Computed values

selenium(IV) oxide (P42/mbc) | r²SCAN+D3(BJ) | frequency of the lowest Γ-point optical mode (negative values denote imaginary frequencies): 47.67 cm-1
CsRbPb2Br6 (Pmn21) | MACE-MPA-0 (machine-learned potential) | ΔEf: -1.46 eV per atom
AlAu3 (R-3m) | r²SCAN | calculated bandgap: 0.00 eV
Cu2ZnAu3Ni6 (C2/m) | mBEEF (remark: doubtful: it includes the strain energy of another functional's geometry) | ΔEf: -0.03 eV per atom
Cu2ThK2S4 (C2/m) | HSE06 | calculated minimum direct band gap: 2.092 eV [measured: optical gap = 2.17 eV (at an unstated temperature, by optical spectroscopy)]
ordered CoAlSi0.5Ge0.5 (Imma) | PBEsol | DOS near EF (about ±0.4 eV): 0.474 states/eV per atom | near-EF spin polarization: 9.49 % | highest spin moment of any atom: 0.372 μB
K2GeAs2 (Ibam) | HSE06 | density: 3.200 g cm⁻³ | ⟨dNN⟩: 2.843 Å | lattice parameter a: 7.064 Å | b: 13.40 Å | length of lattice vector c: 6.595 Å | mean nearest-neighbour (NN) distance of germanium for a coordination number of 4: 2.459 Å [measured: a = 7.028, b = 13.292, c = 6.548 Å (diffraction, on the paper's own axes)]
ScAg2BO4 (I-4) | PBEsol | average volume per atom: 11.9 A^3/atom
Zn5TiSb (P4/mmm) | PBEsol | elastic stiffness coefficient c33: 143.3 GPa | elastic stiffness coefficient c44: 50.85 GPa | ν (Hill average): 0.290 | isotropic aggregate VP: 4.545 km s⁻¹ | vt (polycrystal): 2.470 km s⁻¹ | Debye temperature (elastic): 319.7 K
ordered Mg0.375Hg0.125Zn0.5S (P3m1) | vdW-DF3-opt1 (remark: doubtful: it includes the strain energy of another functional's geometry) | ΔEf: -1.04 eV per atom
CuY3N2S2 (P-4m2) | PBEsol | CBM effective mass: 1.98 m_0
ordered BCl0.5Br2.5 (Pm), at p = 2 GPa | TASK | calculated minimum direct band gap: 5.155 eV
lithium zinc antimonide (F-43m) | rSCAN (remark: without LO-TO splitting) | maximum zone-center phonon frequency (no LO-TO splitting): 290 cm-1
Ba2Sn3O8 (C2/m), +0.75% biaxial strain in the (001) plane | SevenNet-l3i5 (machine-learned potential) | total energy per atom referenced to zero strain: 0.673 meV/atom | direction-averaged in-plane stress σip (positive for tension): 0.846 GPa
ordered W0.5Mo0.5SiC2 (P3m1) | HSE06 | K0: 248 GPa
In2Bi (P63/mmc) | r²SCAN | density: 8.391 g cm⁻³ | ⟨dNN⟩: 3.222 Å
ordered LaBr2I0.5Cl0.5 (Amm2), shear strain of +1.2% between the [010] and [100] directions | HSE06 | calculated bandgap: 3.42 eV
MgSe2 (R-3m), under biaxial strain of +2.4% in the (0001) plane | r²SCAN | average volume per atom: 25.8 A^3/atom
AlGa2BSb4 (P-42m) | GW (G0W0@r²SCAN) | calculated minimum direct band gap: 0.840 eV
ordered Al0.75In0.25P0.25As0.25Sb0.5 (Cm) | r²SCAN | mean nearest-neighbour (NN) distance of indium for a coordination number of 4: 2.707 Å | mean nearest-neighbour (NN) distance of aluminum for a coordination number of 4: 2.551 Å
Pt2Zr (Immm) | HSEsol | calculated bandgap: 0.00 eV
Au2InSb (Pm), under uniaxial strain of +1.5% in the [010] direction, other dimensions fixed | vdW-DF3-opt1 | DOS near EF (about ±0.2 eV): 0.407 states/eV per atom | mean Fermi velocity ⟨vF⟩: 8.905 10⁵ m/s
Co3NiTe8 (R-3) | PET-OMat-S (machine-learned potential) | vt (polycrystal): 2.365 km s⁻¹ | Debye temperature (elastic): 282.6 K
Mn2BeO3 (Imm2) | r²SCAN (remark: not the ground state) | total magnetic moment per atom: 1.67 μ_B/atom